* alpha-Sr2CrO4 (I4/mmm): r2SCAN meta-GGA site magnetic moment (max.) 1.59 μB, Js 0.00 T, Fermi-level spin polarization magnitude 0.00 %, energy of the lowest non-ferromagnetic order relative to the ferromagnetic state -15 meV per magnetic atom
* monoclinic Ce2AlVO6 (P21/c): r²SCAN+U (remark: the magnetic order is undecided) site magnetic moment (max.) 1.55 μB, Js 0.41 T, energy of the lowest non-ferromagnetic order relative to the ferromagnetic state 3 meV per magnetic atom
* tetragonal Fe8Ir (I4/mmm): r2SCAN meta-GGA site magnetic moment (max.) 2.88 μB, Js 2.40 T, Fermi-level spin polarization magnitude 52 %, energy of the lowest non-ferromagnetic order relative to the ferromagnetic state 261 meV per magnetic atom
* tetragonal CoZn4 (I4/m): r2SCAN meta-GGA site magnetic moment (max.) 1.27 μB, Js 0.18 T, Fermi-level spin polarization magnitude 63 %, energy of the lowest non-ferromagnetic order relative to the ferromagnetic state 56 meV per magnetic atom
* Ni3Mo2O8(TeO3) (C2/m): r2SCAN meta-GGA site magnetic moment (max.) 1.63 μB, Js 0.00 T, energy of the lowest non-ferromagnetic order relative to the ferromagnetic state -2 meV per magnetic atom
* hexagonal MnAl2Si (P63/mmc): r2SCAN meta-GGA site magnetic moment (max.) 0.80 μB, Js 0.00 T, Fermi-level spin polarization magnitude 0.00 %, energy of the lowest non-ferromagnetic order relative to the ferromagnetic state -12 meV per magnetic atom
* Sc2VIr5B2 (P4/mbm): r2SCAN meta-GGA site magnetic moment (max.) 1.17 μB, Js 0.00 T, Fermi-level spin polarization magnitude 0.00 %, energy of the lowest non-ferromagnetic order relative to the ferromagnetic state -9 meV per magnetic atom
* rhombohedral Hg2NiTeO6 (R-3): r²SCAN+U site magnetic moment (max.) 1.73 μB, Js 0.00 T, energy of the lowest non-ferromagnetic order relative to the ferromagnetic state -7 meV per magnetic atom
* antiperovskite Mn3SnN: r2SCAN meta-GGA (remark: the magnetic order is undecided) site magnetic moment (max.) 3.17 μB, Js 0.00 T, Fermi-level spin polarization magnitude 0.00 %, energy of the lowest non-ferromagnetic order relative to the ferromagnetic state -195 meV per magnetic atom; vs measured: ordered moment 2.5 μB (powder, for Mn, 250 K, neutron diffraction), saturation moment per atom 0.396 μB (perovskite, ferromagnetic, per Mn atom)
* monoclinic Cu2VO3(AsO4) (Cm): r²SCAN+U site magnetic moment (max.) 0.73 μB, Js 0.00 T, energy of the lowest non-ferromagnetic order relative to the ferromagnetic state -6 meV per magnetic atom
* trigonal NaTlNiF6 (P-31c): r²SCAN+U (remark: the magnetic order is undecided) site magnetic moment (max.) 1.75 μB, Js 0.19 T, energy of the lowest non-ferromagnetic order relative to the ferromagnetic state 0.0 meV per magnetic atom
* triclinic Fe13Ti7O30 (P1): r²SCAN+U site magnetic moment (max.) 3.93 μB, Js 0.27 T, energy of the lowest non-ferromagnetic order relative to the ferromagnetic state -101 meV per magnetic atom
* triclinic Ni9O10 (P-1): r2SCAN meta-GGA site magnetic moment (max.) 1.58 μB, Js 0.00 T, energy of the lowest non-ferromagnetic order relative to the ferromagnetic state -120 meV per magnetic atom
* hexagonal Sr3MnN3 (P63/m): r2SCAN meta-GGA site magnetic moment (max.) 1.29 μB, Js 0.18 T, Fermi-level spin polarization magnitude 99 %, energy of the lowest non-ferromagnetic order relative to the ferromagnetic state 16 meV per magnetic atom